hexagonal ScSiCN in #186
functional: r²SCAN
ΔHf: -1.06 eV/atom

CoInF7 in Pnma
functional: PET-MAD, harmonic, on a structure that the potential relaxed and DFT didn't
lowest Γ-point optical phonon frequency from a machine-learned potential (negative if imaginary): 29 cm-1
highest Γ-point phonon frequency without LO-TO splitting (machine-learning potential): 714 cm-1
lowest cell-doubling zone-boundary phonon frequency (MLIP, imaginary modes shown as negative): 26 cm-1
imaginary soft-mode frequency from an ML potential (most negative value, 0 if none): 0 cm-1
highest phonon wavenumber calculated with a machine-learning force field: 717 cm-1
⟨ωph⟩ (ML potential): 314 cm-1

trigonal Si2Sb2Te in #156
functional: r2SCAN+rVV10
net spin moment: 0.00 μ_B/atom

trigonal nickel(II) perrhenate in #164
functional: r2SCAN+U
mean atomic volume: 16.0 Å³ per atom

trigonal ZrMn2Ru3 intermetallic in #164
functional: r²SCAN
ΔHf: -0.12 eV/atom

Ti4Mn4Al in R-3
functional: GGA-PBEsol
ΔHf: -0.25 eV/atom

rhombohedral MgScHfTiO6 in #146
functional: r²SCAN
shear elastic modulus: 81 GPa
Young's modulus (Y): 212 GPa

Ru3Au5 in Pmmn
functional: r²SCAN
mean atomic volume: 16.0 Å³ per atom

triclinic MgRu2O8 (magnesium ruthenium oxide) in #1
functional: r2SCAN+rVV10
stabilisation energy of spiral magnetic order with respect to the lowest-energy collinear order: 0.0 meV per magnetic atom
relative reduction in the energy cost of a spin twist due to competing magnetic couplings: 0.00 %
spin-spiral turn angle between the closest neighbors that turn, measured from collinear alignment: 0.00 degrees
magnitude of the spin-spiral wave vector q: 0 ° per nm

gamma-MoC in P-6m2
functional: r²SCAN
D_calc: 8.67 g/cm^3
cohesive energy (E_coh): 6.78 eV/atom
electronic density of states at the Fermi level N(EF): 0.192 per eV per atom
measured: density = 8.774 g/cm³ (WC type, 298 K, theoretical, from lattice constants)

UNb3 in R-3m
functional: r²SCAN
mean atomic volume: 18.6 Å³ per atom

VAs2O6 in P21
functional: r2SCAN+U
D_calc: 4.10 g/cm^3
E_hull (compound itself excluded from the hull): 1 meV per atom

Bi2WO6 in Pca21
functional: r2SCANh
mean atomic volume: 13.8 Å³ per atom
measured: volume = 13.53 Å³/atom (296 K, diffraction)

quadruple perovskite SmCu3Fe4O12
functional: HSE06 fit to orders, Monte Carlo
remark: classical, and 651 K with the quantum factor
T_N (HSE06, fit to magnetic configurations): 465 K

tetragonal Co6B (cobalt boride) in #127
functional: r²SCAN
ΔHf: -0.04 eV/atom

orthorhombic MgVO3 (magnesium vanadium oxide) in #74, double counting: following, bands: r2scan, kelvin: 600
functional: r2SCAN+DMFT at 600 K with no U on the anions
percentage of magnetic-ion-derived states at the poorer edge of the DMFT gap Eg, reported as 0 if Eg is zero or set by a wide band: 79 %

rhombohedral Rb3SbTe4 in #161, spin-unpolarized
functional: r2SCAN+rVV10
mean atomic volume: 41.6 Å³ per atom

rhombohedral NaSb2Si2O6N in #155
functional: r²SCAN
net spin moment: 0.00 μ_B/atom

Mn2Co4GeSi in P4/mmm
functional: r²SCAN
shear elastic modulus: 119 GPa
Young's modulus (Y): 303 GPa

LiCa2Mn2P3 in Cmcm, transition: Néel
functional: HSE06 fit to orders
θCW (HSE06, fit to magnetic configurations): -1718 K

triclinic GaTa3N6 (gallium tantalum nitride) in #1
functional: r²SCAN
ΔHf: -1.00 eV/atom

Tl3In2O5(OH)5 in Pnma
functional: r2SCAN+rVV10
shear elastic modulus: 36 GPa
Young's modulus (Y): 98 GPa

tetragonal zinc gallium sulfide in #122
functional: r²SCAN
mean atomic volume: 20.6 Å³ per atom

hexagonal BaMn3FeF11 (barium manganese iron fluoride) in #173
functional: r²SCAN
mean atomic volume: 13.9 Å³ per atom

monoclinic MoMn5C3 (molybdenum manganese carbide) in #8, (111)-oriented surface
functional: r²SCAN
specific surface energy: 2.25 J/m2

Sm2Zr3Ge4 in P21/c
functional: r²SCAN
remark: 4f moments left out; the magnetic order is undecided
maximum local magnetic moment: 0.07 μ_B
saturation magnetization: 0.01 T
magnitude of the spin polarisation of the Fermi-level density of states: 5 %

orthorhombic Ba2ZnSb2 (barium zinc antimonide) in #72
functional: r2SCAN+rVV10
ΔHf: -1.07 eV/atom

monoclinic Si2CO2 in #5
functional: r2SCAN+rVV10
ΔHf: -1.83 eV/atom

monoclinic CaMgRh2O5 (calcium magnesium rhodium oxide) in #11
functional: r²SCAN
ΔHf: -1.91 eV/atom

Ni7Zn in Fm-3m
functional: GGA-PBEsol
shear elastic modulus: 96 GPa
Young's modulus (Y): 251 GPa

Zn2AuSbO6 in C2/m
functional: r2SCAN+rVV10
net spin moment: 0.00 μ_B/atom

MnGaO2(BO3) in P21/c
functional: r2SCAN+U
maximum local magnetic moment: 2.58 μ_B
saturation magnetization: 0.49 T
FM stabilisation energy against the most favourable competing order: 2.5 meV per magnetic atom